We ran r2SCAN meta-GGA on TiCrH4 in R-3m and found that its atomic volume is 7.0 Å^3/atom. We ran DFT (PBE) on Zr2Ir6B in Fm-3m and found that its atomic volume is 14.8 Å^3/atom. We ran HSEsol on KNa2Zn3Sb3 in Cm and found that its atomic volume is 28.5 Å^3/atom. When Li3Nb4S8 in P-3m1 is calculated with r2SCAN meta-GGA, the atomic volume is 16.7 Å^3/atom. When Tc6N in P-31m is calculated with r2SCAN meta-GGA, the atomic volume is 13.1 Å^3/atom. We ran r2SCAN+U on CoMn2ReO6 in P-1 and found that its atomic volume is 11.6 Å^3/atom. We ran r2SCAN meta-GGA on KPt4B4 in I4/m and found that its atomic volume is 13.8 Å^3/atom. We ran r2SCAN+rVV10 on α-Cs2CdI4 in P21/m and found that its atomic volume is 47.4 Å^3/atom. As measured, it has a volume of 48.51 Å³/atom (diffraction). When NaLaSi2O6 in C2/c is calculated with r2SCAN meta-GGA, the atomic volume is 12.8 Å^3/atom. We ran r2SCAN+U+rVV10 on V2O3F in Cc and found that its atomic volume is 10.3 Å^3/atom. When orthorhombic PdSi is calculated with r2SCAN meta-GGA, the atomic volume is 14.8 Å^3/atom. Experiment gives it a volume of 14.51 Å³/atom (diffraction). We ran r2SCAN+U on Ni9Mo2O16 in C2/m and found that its atomic volume is 10.9 Å^3/atom. We ran r2SCAN meta-GGA on LiNiPd2 in P4mm and found that its atomic volume is 13.2 Å^3/atom. When Ni3Fe2GeO8 in R-3m is calculated with r2SCAN meta-GGA, the atomic volume is 10.1 Å^3/atom. When ScFe2Co3 in R3m is calculated with r2SCAN meta-GGA, the atomic volume is 12.9 Å^3/atom. We ran HSE06 hybrid DFT on Li7O2N in R3m and found that its atomic volume is 8.3 Å^3/atom. When NaMo2O4 in P2/m is calculated with r2SCAN+U, the atomic volume is 13.5 Å^3/atom. We ran HSE06 hybrid DFT on MnSO4 in Pmn21 and found that its atomic volume is 11.7 Å^3/atom. In experiments on MnSO4 (Cmcm), the volume is 12.09 Å³/atom (diffraction). We ran r2SCAN+U+rVV10 on RbMnO2 in Cmcm and found that its atomic volume is 14.0 Å^3/atom. We ran r2SCAN meta-GGA on Cu2IO6 in P42/mnm and found that its atomic volume is 10.5 Å^3/atom. We ran rev-vdW-DF2 on As2Te2S in C2 and found that its atomic volume is 27.9 Å^3/atom. We ran r2SCAN meta-GGA on LiCuBe4 in F-43m and found that its atomic volume is 9.1 Å^3/atom. When BaAg2GeSe4 in I222 is calculated with r2SCAN meta-GGA, the atomic volume is 27.1 Å^3/atom. Measurements on it find a volume of 26.44 Å³/atom (diffraction). When K2Zn3InAs4 in Cm is calculated with r2SCAN+rVV10, the atomic volume is 24.3 Å^3/atom.